{"compound": "LiScI4", "space_group": "P2/m, No. 10", "method": "HSE06+D3", "theoretical direct band gap [eV]": 2.614}
{"compound": "Ge4Sn", "space_group": "R3m", "method": "PBEsol", "remark": "without LO-TO splitting", "highest Γ-point phonon frequency [cm^-1]": 270}
{"compound": "CaLaPt2Zn2", "space_group": "P-3m1, No. 164", "system": "on the lattice of SrLaPt2Zn2", "method": "MACE-MPA-0 (machine-learned potential)", "lowest optical phonon frequency at Γ (imaginary shown as negative) [cm^-1]": 48.98}
{"compound": "Si", "space_group": "Ia-3", "system": "at 4 GPa", "experimental value": "Si (Ia-3) at ambient pressure: volume = 18.26 Å³/atom (diffraction)", "method": "r2SCAN", "atomic volume [Å3/atom]": 17.6}